DFT results

crystal & space group & measured & theory & volume [Å³ per atom] \\
\hline
ScCoSn$_2$ & Cmcm & - & DFT (r2SCAN) & 19 \\
FrSbCl$_6$ & C2/c & - & r2SCAN+rVV10 & 30 \\
Ti$_4$AuC$_3$ & P6$_3$/mmc & - & DFT (r2SCAN) & 12 \\
C$_{13}$H$_{12}$CuN$_2$O$_8$ & P-1 & - & r2SCAN+rVV10 & 9 \\
Y$_{12}$Pd$_6$Bi & Im-3 & - & DFT (r2SCAN) & 26 \\
Cs2LaPuSe4 & P2/m & - & r2SCAN+rVV10 & 35 \\
Sr(OH)Cl·4H$_2$O & P-1 & - & r2SCAN+rVV10 & 10 \\
SrBiO$_3$ & R-3c & SrBiO3 (P21/c): volume 15.38 Å³/atom (diffraction) & DFT (r2SCAN) & 16 \\
Ba$_2$MgIn$_3$ & Fmmm & - & DFT (r2SCAN) & 34 \\
CdCoBr$_4$ & C222$_1$ & - & r2SCAN+U+rVV10 & 30 \\
SrTe$_3$ & Pnma & - & r2SCAN+rVV10 & 37 \\
KThO(AsO$_4$) & C2/c & - & DFT (r2SCAN) & 17 \\
MgZn$_2$Ga & Cmcm & - & DFT (r2SCAN) & 17 \\
HoPd3S4 & Pm-3n & - & DFT (r2SCAN) & 18 \\
KVSbI$_6$ & P312 & - & r2SCAN+U+rVV10 & 41 \\
spinel Yb$_2$MnSe$_4$ & - & - & r2SCAN+rVV10 & 26 \\
Y$_3$S$_4$ & I4/mmm & - & DFT (r2SCAN) & 24 \\
TlAc$_3$O$_6$ & Cmc2$_1$ & - & DFT (r2SCAN) & 18 \\
C$_{16}$H$_{15}$ClN$_4$O$_2$ & P-1 & - & r2SCAN+rVV10 & 9 \\
ScIrIn$_5$ & P4/mmm & - & DFT (r2SCAN) & 22 \\
ZrPdZn & P6$_3$/mmc & - & DFT (r2SCAN) & 17 \\
Tl$_6$WO$_{12}$ & R-3 & - & DFT (r2SCAN) & 14 \\
Mg$_2$Cu$_3$Zn & P6$_3$/mmc & - & DFT (r2SCAN) & 14 \\
CuMn$_3$Fe$_8$O$_{16}$ & R3m & - & r2SCAN+U & 11 \\
BaCoV$_2$O$_8$ & P-3 & - & r2SCAN+U & 14 \\
calcium-ferrite-type CaCo$_2$O$_4$ & - & - & r2SCAN+U & 9 \\
NiAgAs$_2$ & P-3m1 & - & DFT (r2SCAN) & 17 \\
HfTiPd$_{14}$ & P4/mmm & - & DFT (r2SCAN) & 15 \\
Ca$_3$Mo$_2$Si$_4$O$_{14}$ & C2/c & - & r2SCAN+U & 12 \\
Cs$_3$NaCu$_2$Cl$_6$ & P-3m1 & - & r2SCAN+rVV10 & 35 \\
BaSrLa$_2$Ir & P4/mmm & - & DFT (r2SCAN) & 41 \\
BaPt5Au7 & Imm2 & - & DFT (r2SCAN) & 19 \\